Simulation summary

ordered In0.75Ga0.25Se (space group Cm, monoclinic) (+3.6% uniaxial strain along [010]) was studied in r²SCAN+D3(BJ)-ATM, where its V/N equals 29 Å^3/atom.
Within DFT-PBEsol, ZrWO5 (space group Pmn21, orthorhombic) (+3.6% biaxial strain in the (010) plane) (remark: doubtful: the cell's symmetry or starting geometry may have kept it from a lower structure) is found to have a strain-induced change in total energy of 37.19 meV atom⁻¹ and a mean in-plane stress σ∥ (positive = tensile) of 8.913 GPa.
RhIrAl2 (space group P4/mmm, tetragonal) was studied in LAK, where its average DOS within approximately ±0.2 eV of the Fermi level equals 0.280 states/eV per atom and its average band velocity magnitude at EF equals 4.603 10⁵ m/s.
LaFePtSn2 (space group I-4m2, tetragonal) was studied in RPBE, where its V/N equals 24 Å^3/atom.
Within DFT-PBEsol, WC-type MoN (space group P-6m2, hexagonal) (-1% biaxial strain in the (10-10) plane) is found to have a V/N of 10 Å^3/atom. When unstrained MoN (P63mc) is measured, the volume is 10.01 Å³/atom (diffraction).
Within PW91, HfRuN2 (space group P-6m2) is found to have an average DOS within approximately ±0.2 eV of the Fermi level of 0.710 states/eV per atom.
γ-CuI (space group F-43m, cubic) (-2.25% biaxial strain in the (111) plane) was studied in DFT-PBEsol, where its a-axis length equals 5.893 Å, its crystallographic density Dx equals 6.188 g/cm3, its mean distance to the closest neighbouring atom equals 2.552 Å, its minimum first-shell distance around I equals 2.552 Å, its longest I bond length in the first coordination shell equals 2.554 Å and its relative change in the (111) interplanar spacing equals 1.939 %. As measured, unstrained CuI (F-43m) has a = 6.05 Å. As measured, unstrained CuI (cubic, F-43m) has a density of 5.62 g/cm³.
Within DFT-PBE, MoFe4BSi (space group Cmc21) is found to have a maximum local spin moment of 2.380 Bohr magnetons.
SrAl2GeO6 (space group P4/mmm, tetragonal) (at 2 GPa) was studied in DFT-PBEsol, where its average DOS within approximately ±0.2 eV of the Fermi level equals 0.677 states/eV per atom.
Within DFT-PBE, Sr2HfRuO6 (space group P4/mcc) is found to have an a-axis length of 5.683 Å, a length of lattice vector c of 8.161 Å, a crystallographic density Dx of 6.939 g/cm3 and a mean distance to the closest neighbouring atom of 2.144 Å.
LiTi3O4 (space group Cmmm, orthorhombic) was studied in DFT-r2SCAN, where its a-axis length equals 5.976 Å, its unit-cell parameter b equals 8.235 Å, its length of lattice vector c equals 2.955 Å, its crystallographic density Dx equals 4.899 g/cm3, its mean distance to the closest neighbouring atom equals 2.032 Å and its minimum first-shell distance around O equals 1.966 Å.
ordered AlP0.5As0.5 (space group Pmn21, orthorhombic) was studied in DFT-PBEsol, where its polycrystalline shear modulus in the Voigt-Reuss-Hill approximation equals 42.61 GPa, its Hill Young's modulus EH equals 108.4 GPa, its Poisson's ratio (Voigt–Reuss–Hill average) equals 0.272, its Vickers hardness HV from an empirical formula equals 6.434 GPa and its polycrystalline longitudinal sound velocity equals 6.658 km/s.
Na2Ba6BiAsO12 (space group R-3) was studied in MACE-MPA-0+D3(BJ) (machine-learned potential), where its bulk modulus B equals 77 GPa.
ScGe (space group Cmcm, orthorhombic) (-0.5% biaxial strain in the (100) plane) was studied in MACE-MPA-0 (machine-learned potential), where its V/N equals 19 Å^3/atom.
An isolated sheet of TaMoS4 (+1% uniaxial strain in its plane, at right angles to a shortest lattice vector, other dimensions held) was studied in PBE+SOC, where its calculated Eg equals 0.0 eV.
InScO3 (space group P63/mmc, hexagonal) (-0.75% biaxial strain in the (0001) plane) was studied in DFT-PBEsol, where its relative change in the (0001) interplanar spacing equals 0.549 %.